Calculated properties

crystal; space group; case; method; remark; result; lab value
TiNi; P4/nmm; at 7.5 GPa; PET-OMAD-S (machine-learned potential); -; atomic volume 12.5 A^3/atom; TiNi (P21/m) at ambient pressure: volume 13.73 Å³/atom (diffraction)
Na2FeSe2O8; C2/c; -; PBE+U; -; formation enthalpy -1.56 eV/atom; -
NbWS3Te; P3m1; -; rev-vdW-DF2; -; density of states within about 0.2 eV of the Fermi energy 0.483 states/eV per atom; -
CoPt3Si4; Pm; +1.5% biaxial strain in the (001) plane; GGA-PBEsol; -; "density of states within about 0.2 eV of the Fermi energy 0.265 states/eV per atom; E(ε) − E(0) 6.396 meV atom⁻¹; mean in-plane stress σ_∥ (positive = tensile) 4.796 GPa"; -
B1 yttrium arsenide; -; -; r²SCAN; -; "density of states within about 0.2 eV of the Fermi energy 0.077 states/eV per atom; modulus of rigidity (Hill average) 57.45 GPa; aggregate Young's modulus Y (VRH) 139.7 GPa; elastic stiffness c11 190.1 GPa; elastic stiffness c12 27.67 GPa; elastic stiffness c44 45.44 GPa"; -
In5P3As2; Cm; -; GGA-PBEsol; -; "lattice constant a 13.98 Å; b lattice parameter 4.219 Å; cell length c 10.32 Å; density 5.121 g/cm³; mean nearest-neighbour (NN) spacing 2.563 Å; cell angle beta (conventional cell) 119.6 deg"; -
In2NP; P3m1; +0.8% strain applied along the [1-100] axis; GGA-PBEsol; -; mean lateral strain ε_lat -0.261 %; -
magnesium cadmium selenide MgCd3Se4; Amm2; -; WC; -; average electron effective mass 0.09 m₀; -
cobalt tungsten phosphide CoWP; Pnma; -; CHGNet 0.3.0 (machine-learned potential); doubtful: it relaxed to a cell whose proportions differ from the given one's by over 8%; atomic volume 12.3 A^3/atom; -
Au-Pd-Sn compound Au5PdSn2; Pmm2; -; SevenNet-l3i5 (machine-learned potential); doubtful: it relaxed to a cell whose proportions differ from the given one's by over 8%; atomic volume 19.4 A^3/atom; -
PtCuAl5; Cm; -; BLYP; -; density of states within about 0.2 eV of the Fermi energy 0.327 states/eV per atom; -
W-Mo compound W3Mo5; C2; ε_biax = +1.2% in the (001) plane; GGA-PBEsol; -; atomic volume 15.6 A^3/atom; -
Ru-Rh compound Ru3Rh; P-6m2; -; GGA-PBE; -; "density of states within about 0.2 eV of the Fermi energy 0.901 states/eV per atom; average v_F 5.189 10⁵ m/s; modulus of rigidity (Hill average) 166.7 GPa; aggregate Young's modulus Y (VRH) 421.1 GPa; elastic stiffness c11 536.3 GPa; elastic stiffness c12 180.0 GPa"; -
Mo2S3Se; -; sheet; GFN1-xTB (tight binding); -; average electron effective mass 0.55 m₀; -
rutile magnesium fluoride; P4_2/mnm; ε_biax = -1.6% in the (001) plane; GGA-PBE; -; ε_zz (z normal to the (001) plane) 1.036 %; -
Fe-Co-Ni compound Fe3Co2Ni; P2/m; (100) biaxial strain, ε_∥ = +2%, ε_⊥ = 0; GGA-PBE; doubtful; E(ε) − E(0) 11.12 meV atom⁻¹; -